DFT results

Task: estimate the PET-OMAD-S (machine-learned potential) result for orthorhombic calcium zirconium oxide.
Answer: volume 12.7 Å³/atom
Experimentally, it has a volume of 12.87 Å³/atom (diffraction).

Task: estimate the DFT-HSE06 result for a 2D sheet of TiS2 (titanium(IV) sulfide) (fixed HfS2 cell).
Answer: ionization potential 6.83 eV

Q: What does r2SCAN0 give for FeS6F2 (P-1, triclinic) (ferromagnetic configuration)?
A: The largest spin moment on one atom is 3.707 μB.

Q: What does SevenNet-0+D3(BJ) (machine-learned potential) give for Sr2ZnO3 (P-3m1, trigonal) (fixed Ca2ZnO3 cell)?
A: The shear modulus (Hill average) is 40.18 GPa, the Young's modulus (Hill average) is 113.6 GPa, the elastic constant C11 is 246.0 GPa, the elastic constant C12 is 213.1 GPa, the elastic constant C13 is 196.4 GPa and the elastic constant C33 is 284.7 GPa.

Q: What does DFT (LDA) give for AgIn3As2Te2 (P-4m2, tetragonal)?
A: The volume is 29.7 Å³/atom.

Task: estimate the LDA+U result for Mg2GdCu (I4/mmm, tetragonal) (fixed Mg2GdAg cell).
Answer: magnetic moment 0.00 μB/atom

Task: estimate the DFT (LDA) result for FeCuGa2 (P4/mmm, tetragonal) (remark: doubtful: it relaxed to a cell whose proportions differ from the given one's by over 8%).
Answer: magnetic moment 0.00 μB/atom

Task: estimate the DFT-r2SCAN result for NbCrW4CN5 (Pm, monoclinic).
Answer: mean distance from the Cr site to its 6 nearest neighbours 2.210 Å